DFT results

Q: What does PW91 give for Ni$_{3}$Pd$_{2}$ (space group No. 12) (ferromagnetic) (remark: doubtful: it includes the strain energy of another functional's geometry)?
A: The ΔH$_{f}$ is 0.0 eV/atom.

Task: estimate the PBE result for ordered Ta$_{0.5}$Nb$_{0.5}$Ru (space group No. 123) (-3.6% equibiaxial strain in (001)) (remark: doubtful).
Answer: density of states within about 0.2 eV of the Fermi energy 0.781 states/eV per atom and strain energy 40.77 meV per atom

Q: What does PET-OMat-S (machine-learned potential) give for Ru4SiGe (space group P-6m2) (remark: without LO-TO splitting)?
A: The top zone-centre optical mode is 304 1/cm.

Task: estimate the r2SCAN result for Ag$_{2}$As$_{2}$Ce (space group No. 164) (remark: doubtful: it includes the strain energy of another functional's geometry).
Answer: ΔH$_{f}$ -0.7 eV/atom

Task: estimate the PBEsol result for As$_{4}$CoMn (space group No. 10).
Answer: net spin moment 0.1 μ_B/atom

Q: What does LDA give for AgAsBa (space group No. 194)?
A: The cell volume per atom is 26 Å³/atom.
Measurements on it find a volume of 27.32 Å³/atom (diffraction).

Task: estimate the r2SCAN result for C$_{3}$Ge$_{2}$PbSi$_{4}$ (space group No. 156).
Answer: cell volume per atom 15 Å³/atom

Task: estimate the EAM (force field) result for Ti2AgCu3 (space group P3m1) (remark: without LO-TO splitting).
Answer: top zone-centre optical mode 272 1/cm

Task: estimate the LDA result for CuGaSb$_{2}$Te$_{5}$ (space group No. 156).
Answer: density of states within about 0.2 eV of the Fermi energy 0.318 states/eV per atom

Task: estimate the GFN1-xTB (tight binding) result for ordered PbS$_{0.25}$Se$_{0.25}$Te$_{0.5}$ (space group No. 25) (-1.6% equibiaxial strain in (010)).
Answer: cell volume per atom 26 Å³/atom

Q: What does rev-vdW-DF2 give for ordered GeS$_{0.8}$Se$_{1.2}$ (space group No. 164) (+3.6% equibiaxial strain in (0001))?
A: The density of states within about 0.4 eV of the Fermi energy is 0.309 states/eV per atom, the strain energy is 21.24 meV per atom and the mean in-plane normal stress in the tension-positive convention is 3.699 GPa.

Q: What does GLLB-SC give for GeN$_{2}$OSi (space group No. 4) (remark: doubtful)?
A: The hole effective mass m$_{h}$* harmonically averaged over directions is 2.196 m_0.